Calculated properties

- alpha-Cu$_3$V$_2$O$_8$: r2SCAN+U+rVV10 volume 11.7 Å³ per atom [lab value: volume = 11.98 Å³/atom (diffraction)]
- RbCuO$_2$ (space group Cmcm): HSE06 volume 19.6 Å³ per atom [lab value: volume = 19.50 Å³/atom (diffraction)]